Calculated properties

Li1 Se8 (No. 12) | HSE06+D3(BJ) (remark: without LO-TO splitting) | top optical phonon 386 cm-1
Mo1 Nb1 Pd1 (No. 129), (001) biaxial strain, ε_∥ = +2%, ε_⊥ = 0 | DFT-r2SCAN | density of states within about 0.2 eV of the Fermi level 0.652 states/eV per atom | energy relative to the unstrained cell 19.53 meV/atom | mean in-plane stress, positive in tension 9.246 GPa
Ag1 Ba2 Cd2 Cu1 S5 (No. 8), +1.5% (001) biaxial strain | DFT-HSE06 (remark: without LO-TO splitting) | top optical phonon 301 cm-1
TaZn2Si (P4/mmm) | AM05 | density of states within about 0.2 eV of the Fermi level 0.462 states/eV per atom | mean Fermi velocity 5.824 10⁵ m/s
Ca1 Ga1 Ge1 Rh2 (No. 107) | DFT-PBEsol | elastic constant C33 163.6 GPa | elastic constant C44 46.89 GPa | Drude plasma energy (mean over directions) 4.480 eV | Drude plasma energy (in the basal plane) 4.038 eV | Drude plasma energy (along c) 5.254 eV | resistivity times mean free path, ρλ (mean over directions) 14.63 10⁻¹⁶ Ω m²
Au1 B1 Cu1 Ga1 O4 (No. 82) | MS1 | energy of formation -1.15 eV/atom
As3 Nb3 P1 Sb2 Ta3 (No. 5), -0.75% (001) biaxial strain | DFT-r2SCAN | lattice constant a 4.956 Å | lattice constant b 11.80 Å | lattice constant c 7.869 Å | density 10.02 g/cm³ | mean distance to the nearest neighbour 2.604 Å | shortest distance from Nb to its first shell of neighbours 2.598 Å
Au1 Li1 Si2 (No. 187) | DFT-r2SCAN (remark: doubtful) | lowest optical phonon at the zone centre (negative if imaginary) 65.22 cm⁻¹
PtSn2Se6 (R-3) | HSE06+D3(BJ) | mean electron mass 0.49 m_e
Ga1 Mg1 Ru1 (No. 47), +1.6% (100) biaxial strain | DFT-r2SCAN | lattice constant a 2.909 Å | lattice constant b 4.088 Å | lattice constant c 4.636 Å | density 5.876 g/cm³ | mean distance to the nearest neighbour 2.585 Å | shortest distance from Ru to its first shell of neighbours 2.509 Å
CdS (R3m), +1.5% biaxial strain in the (0001) plane | Stillinger-Weber (force field) | lowest optical phonon at the zone centre (negative if imaginary) 53.66 cm⁻¹
MnCu₂Al Heusler alloy (No. 225) | TPSS | volume 12.7 Å³/atom; vs observed: volume 13.17 Å³/atom (diffraction)
O6 Sr2 Ti1 Zr1 (No. 12) | DFT-PBEsol | elastic Debye temperature 499.5 K
Cd2 La1 S3 (No. 164) | DFT-r2SCAN | lowest optical phonon at the zone centre (negative if imaginary) 56.69 cm⁻¹
Fe1 Mn2 Ti3 (No. 123), -1.5% (001) biaxial strain | DFT-r2SCAN (remark: doubtful) | net moment 0.26 μB/atom
Cl6 K1 Rb2 Tl1 (No. 148) | WC (remark: doubtful) | hole mass (harmonic mean over directions) 2.804 m_e
Cu2 Rh1 Sc1 (No. 123) | DFT-r2SCAN | density of states within about 0.2 eV of the Fermi level 0.183 states/eV per atom | mean Fermi velocity 5.294 10⁵ m/s
spinel Si₃N₄, [111] axis strained uniaxially by +3% | DFT-PBEsol | lowest optical phonon at the zone centre (negative if imaginary) 296.1 cm⁻¹ | mean lattice thermal conductivity at 300 K 89.62 W/(m K) | lattice thermal conductivity across the c axis at 300 K 90.94 W/(m K) | lattice thermal conductivity along the c axis at 300 K 87.00 W/(m K) | mean lattice thermal conductivity at 300 K with a single isotope of each element 91.77 W/(m K); vs observed: unstrained Si3N4 (P63/m): thermal conductivity 69 W/(m K) (in the basal plane, 300 K); unstrained Si3N4 (phase not stated): thermal conductivity 29 W/(m K) (ceramic, 298 K, hot-pressed); unstrained Si3N4 (β, P63/m): thermal conductivity 180 W/(m K) (along c, from thermal diffusivity)
Bi2 La1 O4 Se2 Y1 (No. 38) | DFT-PBEsol | volume 18.3 Å³/atom
Hg4 Se5 Zn1 (No. 119), same cell size and shape as CdHg₄Se₅ | PBE0+SOC | calculated band gap 0.55 eV
Be2 S3 Se2 Zn3 (No. 160) | DFT-PBEsol | energy of formation -0.80 eV/atom
cubic GaAs, +4.5% axial strain along [001] at fixed cross-section | GFN1-xTB (tight binding) | energy relative to the unstrained cell 12.35 meV/atom | uniaxial stress, positive in tension 3.556 GPa
Ni2 Ta1 (No. 71) | PET-OMAD-S (machine-learned potential) | volume 12.8 Å³/atom; vs observed: Ni2 Ta1 (I4/mmm): volume 13.11 Å³/atom (diffraction)
Ba5Se4Te (Immm) | DFT-PBEsol | calculated band gap 1.65 eV
Al2 Cu1 Zr1 (No. 123) | SCAN | energy of formation -0.48 eV/atom
SrBrCl (P4/nmm), 1 + 1 superlattice | DFT-PBEsol | volume 30.0 Å³/atom
NaAgCdS2 (P3m1) | PET-OMat-S (machine-learned potential) | shear modulus (Hill average) 13.35 GPa | Young's modulus (Hill average) 35.25 GPa | elastic constant C11 75.45 GPa | elastic constant C12 39.85 GPa | elastic constant C13 13.01 GPa | elastic constant C33 39.55 GPa
O3 Te1 (No. 167) | PET-OMAD-S (machine-learned potential) | shear modulus (Hill average) 82.14 GPa | Young's modulus (Hill average) 188.4 GPa | elastic constant C11 173.2 GPa | elastic constant C12 -6.70 GPa | elastic constant C13 75.49 GPa | elastic constant C33 218.0 GPa
NaHS (I4/m), -2.4% biaxial strain in the (001) plane | DFT-HSE06 | calculated band gap 3.92 eV
B1 Cd2 Cl1 N2 (No. 15) | PBEsol0 (remark: without LO-TO splitting) | top optical phonon 1743 cm-1
Ag2 Cd1 Ge1 S4 (No. 121), [100] axis strained uniaxially by +2% | DFT-r2SCAN | energy relative to the unstrained cell 0.827 meV/atom | uniaxial stress, positive in tension 0.590 GPa
Pb1 Se3 Sn3 Te1 (No. 38) | DFT-PBEsol | bulk modulus 46 GPa